r²SCAN gives ThCoGa [P-62m] a volume of 18.5 Å³ per atom.
optB86b-vdW predicts that PbHg2I6 [P1] has a volume of 41.1 Å³ per atom.
r²SCAN+rVV10 gives C3N4 [P-6m2] a volume of 9.5 Å³ per atom.
r²SCAN gives ScIr2Al [Fm-3m] a volume of 14.9 Å³ per atom.
r²SCAN+rVV10 gives Sr3SnS4 [R3m] a volume of 27.0 Å³ per atom.
r²SCAN+rVV10 predicts that Ba15SrTi16O48 [R3m] has a volume of 12.8 Å³ per atom.
r²SCAN+rVV10 predicts that Li2ZnSn [F-43m] has a volume of 16.7 Å³ per atom. Measurements on Li2ZnSn (Fm-3m) find a volume of 18.38 Å³/atom (diffraction).
r²SCAN+rVV10 gives YBiSe [P4/nmm] a volume of 26.7 Å³ per atom.